r2SCAN+rVV10 gives Ge2TeSe6 (C2/m) (on the lattice of Sn2TeSe6) an electronic DOS in a window of about ±0.2 eV centered on the Fermi energy of 0.098 states/eV per atom.

HISS gives Ag3Mn3VS8 (R-3m) (+1.5% biaxial strain in the (0001) plane) a volume of 19 Å³/atom.

r2SCAN meta-GGA predicts that Zn2ZrHf5O2 (Amm2) (pressurized to 4 GPa) has a longest center-to-vertex distance in the Zr coordination polyhedron of 2.270 Å and a ΔV/V of -2.403 %.

r2SCAN meta-GGA gives Al2NiPt (P4/mmm) (P4/mmm ordering, 33% unlike pairs) a ρ of 9.779 g/cm3 and a mean distance to the closest neighbouring atom of 2.539 Å.

r2SCAN meta-GGA predicts that CuBS2 (I-42d) (-0.8% biaxial strain parallel to (100)) has a volume of 14 Å³/atom.

r2SCAN meta-GGA predicts that In2Au (Pnma) (-3% biaxial strain parallel to (001), zero out-of-plane strain) has a calculated bandgap of 0.0 eV. In experiments on unstrained In2Au (Fm-3m), the band gap is 0 eV (a metal, no gap).

GGA-PBEsol predicts that M-Nb2O5 has a softest optical mode frequency at q = 0 (negative if unstable) of -56.34 1/cm.

SevenNet-0 (machine-learned potential) predicts that IrBaF6 (R-3m) (-3% axial strain in the [11-20] direction) has a volume of 16 Å³/atom. Measurements on unstrained IrBaF6 (R-3) find a volume of 14.38 Å³/atom (293 K, diffraction).

r2SCAN meta-GGA gives BiAuSr (P-6m2) a stiffness matrix element C13 of 13.44 GPa, a stiffness matrix element C33 of 65.17 GPa, a stiffness matrix element C44 of 12.80 GPa, an isotropic Poisson ratio (VRH) of 0.316, a polycrystalline P-wave velocity of 2.872 km/s and a shear sound speed (polycrystalline) of 1.489 km/s.

r2SCAN+rVV10 gives WNbTe4 (Cmm2) a formation energy of -0.3 eV atom⁻¹.

GW (G₀W₀@PBEsol) gives LiCs2NF6 (Fm-3m) a calculated bandgap of 5.1 eV.

rVV10 predicts that C18H10Cl2O2S2 (P-1) has a hole effective mass (harmonic mean over directions) of 5.608 m₀.

PET-MAD-S 1.6 (machine-learned potential) predicts that ordered AlAs0.375Sb0.625 (R3m) (pressurized to 8 GPa) has a volume of 24 Å³/atom.

GGA-PBEsol gives TiZr2HfO8 (C222) (-3% biaxial strain parallel to (010)) a softest optical mode frequency at q = 0 (negative if unstable) of -49.53 1/cm, a mean high-frequency relative permittivity of 4.815 and a direction-averaged n(0) of 2.194.

GGA-PBEsol gives MoMnCa2O6 (I4/m) (remark: doubtful) an electronic DOS in a window of about ±0.2 eV centered on the Fermi energy of 0.340 states/eV per atom, a spin polarisation in the vicinity of the Fermi level of -35.70 % and a highest spin moment of any atom of 2.223 Bohr magnetons.

rev-vdW-DF2 predicts that Sb2OS2 (C2/m) has a formation energy of -0.8 eV atom⁻¹.

GGA-PBEsol predicts that AlNaSe2 (I-42d) has a formation energy of -1.0 eV atom⁻¹.

PET-OMat-S (machine-learned potential) predicts that MoTaB (Cmcm) has a softest optical mode frequency at q = 0 (negative if unstable) of 128.6 1/cm.

PET-OMat-S (machine-learned potential) predicts that MgAg2Sr2O2Se2 (I4/mmm) has a stiffness matrix element C44 of 33.55 GPa, an isotropic Poisson ratio (VRH) of 0.261, a polycrystalline P-wave velocity of 4.436 km/s, a shear sound speed (polycrystalline) of 2.524 km/s and a Debye temperature derived from elastic moduli of 313.6 K.

HSE06 hybrid DFT gives Ga2Mn2Y2B (C2/m) (+0.5% biaxial strain parallel to (100)) a calculated bandgap of 0.0 eV.

GGA-PBEsol gives TiCu2AgSe4 (I-42m) an electronic DOS in a window of about ±0.2 eV centered on the Fermi energy of 0.748 states/eV per atom.

LAK predicts that NbNaO2 (P-6m2) has an electron effective mass of 1.08 m₀.

r2SCAN+SOC predicts that Bi2ZnNi9 (P4/mmm) has a magnetic moment of 0.1 μ_B/atom.

r2SCAN meta-GGA gives In2Ge (Fm-3m) a unit cell dimension a of 6.828 Å, a ρ of 6.306 g/cm3 and a mean distance to the closest neighbouring atom of 2.957 Å.

HSE06 hybrid DFT predicts that MoSr3S6 (C2/m) has a calculated bandgap of 0.6 eV.

r2SCAN meta-GGA predicts that Bi3Sn2Au6Sb (Amm2) has a volume of 24 Å³/atom.

GGA-PBEsol predicts that Ag3Ni2Y3 (P-62m) (+2% biaxial strain parallel to (0001), zero out-of-plane strain) (remark: doubtful: the average over energy may be far from the value at the Fermi level itself, and can even change the other way) has an electronic DOS in a window of about ±0.2 eV centered on the Fermi energy of 0.730 states/eV per atom.

DFT-LDA gives AlZnSbS (R3m) (remark: doubtful: it includes the strain energy of another functional's geometry) a formation energy of -0.4 eV atom⁻¹.

HSE06 hybrid DFT predicts that ilmenite-type VCuO3 (R-3) has an onset energy of strong light absorption (abs. coeff. 10/μm) of 1.903 eV, a R(589 nm) of 39.32 %, a n at 589 nm of 3.941, a k at 589 nm of 1.252, a n at 193 nm of 1.585 and a k at 193 nm of 1.356.

GGA-PBEsol gives Pt2Zr (Immm) a bulk modulus K of 206 GPa.

rVV10 predicts that C20H16Br4FeS8Se8 (P-1) (-2.4% biaxial strain in the (010) plane) (remark: doubtful: the cell isn't fully relaxed) has an electronic DOS in a window of about ±0.4 eV centered on the Fermi energy of 0.122 states/eV per atom, a spin polarisation in the vicinity of the Fermi level of -42.04 %, a highest spin moment of any atom of 3.585 Bohr magnetons, an energy difference ΔE with respect to the unstrained lattice of 1.534 meV per atom and a half-trace of the in-plane stress tensor (compression negative) of -0.674 GPa.

MVS predicts that WSiO4 (Pmm2) (Pmm2 ordering, 40% unlike pairs) has an electronic DOS in a window of about ±0.4 eV centered on the Fermi energy of 0.215 states/eV per atom.